{"formula": "cubic LiTaRuGe", "sg": "F4̄3m", "xc": "WC", "calculated VBM–CBM gap [eV]": 0.7}
{"formula": "Au3AsSe4", "sg": "P-43m", "xc": "HSE", "calculated VBM–CBM gap [eV]": 0.0}
{"formula": "hexagonal TiTe₂", "sg": "P6₃mc", "xc": "LDA (VWN)", "calculated VBM–CBM gap [eV]": 0.0, "experiment": "TiTe2 (P-3m1): band gap = 0 eV (metallic, no gap)"}
{"formula": "orthorhombic Ga₂AlP₃", "sg": "C222", "xc": "evGW@r²SCAN", "calculated VBM–CBM gap [eV]": 2.2}
{"formula": "Li2ThGeSe3S", "sg": "Pm", "xc": "HSE", "calculated VBM–CBM gap [eV]": 1.7}
{"formula": "tetragonal Sc₂AuIn", "sg": "P4/mmm", "case": "1 GPa", "xc": "GGA-PBEsol", "calculated VBM–CBM gap [eV]": 0.0}
{"formula": "tetragonal NbPt", "sg": "P4/nmm", "case": "lattice fixed to that of WPt", "xc": "HSE", "calculated VBM–CBM gap [eV]": 0.0, "experiment": "unstrained NbPt (phase not stated): band gap = 0 eV (a metal, no gap)"}
{"formula": "rhombohedral GeP", "sg": "R3m", "xc": "v2-sregTM", "calculated VBM–CBM gap [eV]": 0.0, "experiment": "GeP (C2/m): band gap = 0.9 eV"}
{"formula": "Cu3N", "sg": "P6322", "xc": "v2-sregTM", "calculated VBM–CBM gap [eV]": 0.0, "experiment": "Cu3N (anti-ReO3, Pm-3m): optical gap = 1.92 eV (UV-vis absorption)"}
{"formula": "trigonal VPtS₃Te", "sg": "P3m1", "xc": "rVV10", "calculated VBM–CBM gap [eV]": 0.0}
{"formula": "orthorhombic ordered Mg₀.₇₅Cd₀.₂₅Se", "sg": "Cmmm", "case": "lattice fixed to that of Mg₃ZnSe₄", "xc": "GGA-PBEsol", "calculated VBM–CBM gap [eV]": 0.7}
{"formula": "Ca2LuS3", "sg": "P-3m1", "xc": "PBEsol+SOC", "calculated VBM–CBM gap [eV]": 0.0}
{"formula": "BeZnSeTe", "sg": "Pmm2", "case": "+1.2% uniaxial strain along [001]", "xc": "DD-r²SCANH", "calculated VBM–CBM gap [eV]": 2.6}
{"formula": "rhombohedral ordered Zn₀.₅Hg₀.₅TiO₃", "sg": "R3", "xc": "GGA-PBEsol", "calculated VBM–CBM gap [eV]": 2.4}
{"formula": "orthorhombic CaO₂", "sg": "Cmcm", "xc": "GGA-PBEsol", "calculated VBM–CBM gap [eV]": 2.3}
{"formula": "monoclinic Cs₂Cd₂SSe₂", "sg": "C2/m", "case": "(100) in-plane biaxial strain of -1%", "xc": "HSE", "calculated VBM–CBM gap [eV]": 2.3}
{"formula": "monoclinic LuAlTa₂O₈", "sg": "P2/m", "xc": "TASK", "calculated VBM–CBM gap [eV]": 3.5}
{"formula": "monoclinic AcLaTl₂Se₂S₂", "sg": "P2/m", "xc": "HSE12s", "calculated VBM–CBM gap [eV]": 2.5}
{"formula": "monoclinic CdS", "sg": "C2", "xc": "HSE06+D3(BJ)", "calculated VBM–CBM gap [eV]": 1.8, "experiment": "CdS (wurtzite, zincblende): band gap = 2.42 eV (300 K, direct)"}
{"formula": "rhombohedral ordered CdS₀.₂₅Se₀.₇₅", "sg": "R3m", "xc": "evGW@r²SCAN", "calculated VBM–CBM gap [eV]": 1.7}
{"formula": "rhombohedral MgCu₂S₂", "sg": "R3̄m", "case": "lattice fixed to that of MgCu₂Se₂", "xc": "HSE12s", "calculated VBM–CBM gap [eV]": 1.6}
{"formula": "hexagonal HfTiNS", "sg": "P6₃mc", "xc": "HSE", "calculated VBM–CBM gap [eV]": 0.0}
{"formula": "cubic VPt₃", "sg": "Pm3̄m", "xc": "DFT-LDA", "calculated VBM–CBM gap [eV]": 0.0}
{"formula": "rhombohedral YMn₂Cu", "sg": "R3m", "case": "lattice fixed to that of YMn₂Zn", "xc": "PBEsol+DMFT", "calculated VBM–CBM gap [eV]": 0.0}
{"formula": "orthorhombic ordered MnFeIn₁.₅Ga₀.₅", "sg": "Fmmm", "xc": "PBEsol+DMFT", "remark": "not the ground state", "calculated VBM–CBM gap [eV]": 0.0}
{"formula": "LuMo5", "sg": "P4/mmm", "case": "+1% uniaxial strain along [100]", "xc": "HSE12+SOC", "calculated VBM–CBM gap [eV]": 0.0}
{"formula": "cubic MnFe₂Si", "sg": "Fm3̄m", "case": "(110) in-plane biaxial strain of +1.6%", "xc": "GGA-PBEsol", "calculated VBM–CBM gap [eV]": 0.0}
{"formula": "monoclinic Rb₂NaLi₃H₆", "sg": "C2", "xc": "DD-RSH-CAM+SOC", "calculated VBM–CBM gap [eV]": 5.1}
{"formula": "rhombohedral Zr₂Ti₃Al", "sg": "R3̄m", "xc": "BEEF-vdW", "calculated VBM–CBM gap [eV]": 0.0}
{"formula": "tetragonal KTlH₂I₄", "sg": "I422", "xc": "DFT-LDA", "calculated VBM–CBM gap [eV]": 2.8}
{"formula": "spinel Zr₃N₄", "xc": "r²SCAN", "calculated VBM–CBM gap [eV]": 1.0, "experiment": "Zr3N4 (phase not stated): band gap = 2.2 eV (approximate value)"}
{"formula": "orthorhombic Ba₂Ga₂O₅", "sg": "Imma", "xc": "HSE", "calculated VBM–CBM gap [eV]": 2.9}